According to vdW-DF3-opt2, Al4As3Sb (space group I212121) has a cell volume per atom of 24.7 A^3/atom. According to DFT-HSE06, orthorhombic B2 In2 N3 P1 (space group Imm2) (lattice parameters set to In2B2N3As values) has a calculated E_gap of 0.92 eV. Experimentally, unstrained SiC (cubic, F-43m) has a smallest direct gap of 6.0 eV (300 K). At the DD-PBE0 level, 8H-SiC (space group P6_3mc) (-2.4% biaxial strain parallel to (11-20), zero out-of-plane strain) shows a calculated smallest valence-to-conduction band gap at the same k-point of 3.805 eV. At the DFT-r2SCAN level, triclinic Hg4 S1 Se1 Te6 Zn4 (space group P1) (+3.6% biaxial strain parallel to (001)) shows a cell volume per atom of 31.2 A^3/atom. At the WC level, CsPbBr3 (space group P4/mbm) shows a calculated smallest valence-to-conduction band gap at the same k-point of 1.877 eV. According to CHGNet 0.3.0 (machine-learned potential), monoclinic Nb2 Ni1 Pt1 (space group P2/m) (+1.5% biaxial strain parallel to (001)) has a cell volume per atom of 15.9 A^3/atom. At the EAM (force field) level, cubic Ta12 Ti1 W2 Zr1 (space group Fm-3) shows a cell volume per atom of 18.6 A^3/atom. According to DFT-r2SCAN, trigonal F6 Pd1 Tl2 (space group P-3m1) has an elastic modulus C13 of 24.11 GPa, an elastic modulus C33 of 43.51 GPa, an elastic modulus C44 of 12.67 GPa, a νH of 0.338, a speed of sound (longitudinal, polycrystalline) of 2.647 km/s and a transverse wave speed cT in a polycrystalline solid of 1.311 km/s. According to DFT-HSE06, Na2BePbP2 (space group P3m1) (-1% biaxial strain in the (0001) plane) has a lattice parameter a of 3.765 angstrom, a c of 10.52 angstrom, a ρ of 4.169 g/cm³, an average nearest-neighbor distance of 2.581 angstrom, a distance from lead to the closest atom in its first coordination shell of 2.608 angstrom and a distance from lead to the furthest atom in its first coordination sphere of 2.608 angstrom. Experimentally, VBO3 (R-3c) has a volume of 8.64 Å³/atom (diffraction). At the DFT-r2SCAN level, VBO3 (space group R-3) (remark: not the ground state) shows a cell volume per atom of 9.0 A^3/atom. According to DFT (LDA), tetragonal Au5 Co1 (space group P4/mmm) has a magnetization M of 0.29 μB/atom. According to DFT-r2SCAN, monoclinic Hf2 O7 Ti2 (space group C2/m) has a strong optical absorption onset E_onset at 10 μm⁻¹ of 4.784 eV, an optical reflectivity at a wavelength of 589 nm of 11.68 %, a 589 nm refractive index of 2.036, an imaginary refractive index (589 nm) of 0.061, a 193 nm refractive index of 2.451 and an imaginary refractive index (193 nm) of 0.925. According to mBEEF, orthorhombic Ag2 Ca1 (space group Imma) (+1% biaxial strain parallel to (001)) (remark: doubtful: the k-mesh, or the interpolation on it, may be too coarse) has a DOS near EF (about ±0.2 eV) of 0.373 states/eV per atom. At the DFT-PBEsol level, rhombohedral Bi2 Li1 O6 Sc1 (space group R3) shows a bulk modulus B0 of 55 GPa. At the optB88-vdW level, cubic C1 Hf1 (space group Fm-3m) (lattice parameters set to TiC values) shows a DOS near EF (about ±0.2 eV) of 0.123 states/eV per atom. According to PBEsol+SOC, orthorhombic B4 Pu1 Ru1 (space group Cmmm) (+3% uniaxial strain parallel to [010]) (remark: not the ground state) has a magnetization M of 0.65 μB/atom. According to DFT-HSE06, BaCa2Al (space group Cmcm) (on the lattice of BaCa2Sn) has a calculated E_gap of 0.00 eV. According to DFT-PBEsol, trigonal Al1 As4 Ga5 Sb2 (space group P3m1) has a formation energy per atom of -0.22 eV atom⁻¹. At the MS2 level, trigonal Ga3 Mn2 (space group P-3m1) (-3.6% biaxial strain parallel to (0001)) shows a DOS near EF (about ±0.2 eV) of 0.632 states/eV per atom, a spin polarization P close to the Fermi level of 25.20 % and a maximum local spin moment of 1.783 μB. According to r²SCAN+SOC, PbCdS2 (space group P4/mmm) has a cell volume per atom of 23.4 A^3/atom. At the MS1 level, orthorhombic O3 Si1 Zn1 (space group Ibam) (+2% uniaxial strain parallel to [001]) shows a strain energy of 3.446 meV per atom and a σ_uniaxial (tensile > 0) of 3.789 GPa. According to PET-OMAD-S (machine-learned potential), In3Al3As4Bi2 (space group Cm) (remark: without LO-TO splitting) has a maximum zone-center phonon frequency (no LO-TO splitting) of 330 cm⁻¹. At the DFT-PBEsol level, Ag2LiSbSe4 (space group I-42m) shows a formation energy per atom of -0.28 eV atom⁻¹. According to DFT-r2SCAN, tetragonal C1 Mn2 (space group I4/mcm) (lattice parameters set to Mn2B values) has a magnetization M of 1.31 μB/atom.